Computed values

formula, space group, case, experiment, method, result
ordered Sn0.5Ge0.25Si0.25, "P3m1, no. 156", -, -, r2SCAN meta-GGA, lattice constant a 4.270 Å; lattice constant c 14.18 Å
GeSi3C3Sn, "P3m1, no. 156", "point defect N_C (next to 4 Si), doped with 8.33% nitrogen", -, r2SCAN meta-GGA, lattice constant a 3.386 Å; lattice constant c 11.36 Å; mean distance from the doped site to its 4 nearest neighbours 2.021 Å; change in volume per atom 0.102 %
ScSe, -, "slab cut parallel to the (110) plane, around 12 Å in thickness", -, DFT (PBE), lattice constant a 3.867 Å; lattice constant b 5.469 Å; mean distance to the nearest neighbour 2.670 Å; height between the outermost atoms 9.981 Å
ordered Hf0.5Zr0.5Mo2, "F-43m, no. 216", -, -, DFT (PBE), lattice constant a 7.591 Å
NbZrHfN3, "I4mm, no. 107", -, -, DFT (PBEsol), lattice constant a 3.162 Å; lattice constant c 13.48 Å; density 9.971 g/cm³; mean distance to the nearest neighbour 2.201 Å; shortest distance between two atoms 2.149 Å
SrCaIr3O8, R3m, "Cl substituting for O (site 3 of 4), 1 in 16", -, DFT (PBEsol), lattice constant a 6.375 Å; lattice constant c 15.87 Å; mean distance from the doped site to its 2 nearest neighbours 2.350 Å; change in volume per atom 5.538 %
ordered Sb2Se1.5Te1.5, "P-1, no. 2", "point defect Sn_Sb (site 2 of 2), sublattice concentration 1/12", -, rev-vdW-DF2, lattice constant a 4.179 Å; lattice constant b 7.232 Å; lattice constant c 10.18 Å; mean distance from the doped site to its 6 nearest neighbours 3.053 Å; change in volume per atom -0.310 %
ordered Sn0.5Ge0.5Se2, -, nanosheet, -, DFT (PBE), lattice constant a 3.753 Å; lattice constant b 6.512 Å; mean distance to the nearest neighbour 2.629 Å; height between the outermost atoms 3.144 Å; mean distance from Se to its 3 nearest neighbours 2.669 Å
hexagonal diamond Si, "P6_3/mmc, no. 194", -, "a = 3.8, c = 6.28 Å (Si(IV), hexagonal hP4, 293 K, metastable phase)", DFT (PBEsol), lattice constant a 3.830 Å; lattice constant c 6.332 Å
ScLiSn, F-43m, "Cd substituting for Li, 1 in 8", -, DFT (PBE), lattice constant a 6.375 Å; mean distance from the doped site to its 8 nearest neighbours 2.871 Å; change in volume per atom 2.259 %
willemite-II Si3N4, -, "point defect In_Si, sublattice concentration 1/12", -, DFT (PBE), lattice constant a 6.591 Å; mean distance from the doped site to its 4 nearest neighbours 2.083 Å; change in volume per atom 4.796 %
RuWO4, -, "slab cut parallel to the (100) plane, ~10 Å slab cut parallel to the {110} planes of the tetragonal parent structure", -, DFT (PBE), lattice constant a 2.825 Å; lattice constant b 6.902 Å; mean distance to the nearest neighbour 1.928 Å; height between the outermost atoms 9.813 Å
ordered Ga0.2Al0.8, "C2/m, no. 12", -, -, DFT (PBEsol), lattice constant a 9.501 Å; lattice constant b 2.859 Å; lattice constant c 6.996 Å; density 3.580 g/cm³; mean distance to the nearest neighbour 2.835 Å; β of the conventional cell 119.9 °
NiO, R-3m, -, "a = 4.18 Å (NaCl type, rhombohedrally distorted)", DFT (PBEsol), lattice constant a 2.923 Å; lattice constant c 7.091 Å
ZrTe2, "P-3m1, no. 164", -, "a = 3.946, c = 6.624 Å (single crystal, single-crystal X-ray diffraction), density = 6.38 g/cm³", PBE+D3(BJ), lattice constant a 3.875 Å; lattice constant c 6.541 Å; density 6.762 g/cm³; mean distance to the nearest neighbour 2.887 Å; mean spacing of the layers 6.541 Å
ordered Mg0.25Cd0.25Zn0.5S, "P3m1, no. 156", -, -, DFT (PBEsol), lattice constant a 3.915 Å; lattice constant c 12.89 Å; density 3.839 g/cm³; mean distance to the nearest neighbour 2.363 Å; mean distance from S to its 4 nearest neighbours 2.406 Å
V3CN2, "P-3m1, no. 164", "point defect B_C, sublattice concentration 1/4", -, DFT (PBE), lattice constant a 2.918 Å; lattice constant c 7.236 Å; mean distance from the doped site to its 6 nearest neighbours 2.096 Å; change in volume per atom 0.594 %
SbPO5, C2/c, -, "a = 6.791, b = 8.033, c = 7.046 Å (diffraction structure determination, on the paper's own axes)", DFT-LDA, lattice constant a 6.704 Å; lattice constant b 8.081 Å; lattice constant c 7.007 Å
ordered ZnSe0.8Te0.2, "Cm, no. 8", "point defect Ga_Zn (site 3 of 5), sublattice concentration 1/15", -, DFT-LDA, lattice constant a 7.001 Å; lattice constant b 4.027 Å; lattice constant c 16.54 Å; mean distance from the doped site to its 4 nearest neighbours 2.518 Å; change in volume per atom 1.632 %
ordered GaSe0.5S0.5, "P6_3mc, no. 186", "point defect Cl_S, biaxial ε_∥ = -1.5% on (0001), 25% Cl", -, PBE+D3(BJ), lattice constant a 3.625 Å; lattice constant c 15.92 Å; mean distance from the doped site to its 3 nearest neighbours 2.646 Å; change in volume per atom 0.312 %
ordered Si0.5Ge2.5N4, Pm, "substitutional cerium impurity at the germanium site (site 5 of 5), on 1 of 10 sublattice sites", -, DFT (PBEsol), lattice constant a 8.100 Å; lattice constant b 3.103 Å; lattice constant c 8.036 Å; mean distance from the doped site to its 4 nearest neighbours 2.145 Å; change in volume per atom 4.854 %
Co3S4, Fd-3m, "Se substituting for S, 12.5% Se", -, DFT (PBE), lattice constant a 9.352 Å; mean distance from the doped site to its 4 nearest neighbours 2.358 Å; change in volume per atom 1.925 %
Y3BePS4, "P-43m, no. 215", "point defect Si_P, sublattice concentration 1/4", -, DFT (PBE), lattice constant a 5.880 Å; mean distance from the doped site to its 10 nearest neighbours 2.988 Å; change in volume per atom 0.399 %
ordered Zr0.5Ti0.5Si2, "P2_1/m, no. 11", "point defect Hf_Zr, sublattice concentration 1/4", -, DFT (PBE), lattice constant a 7.238 Å; lattice constant b 3.625 Å; lattice constant c 7.340 Å; mean distance from the doped site to its 10 nearest neighbours 2.791 Å; change in volume per atom -0.356 %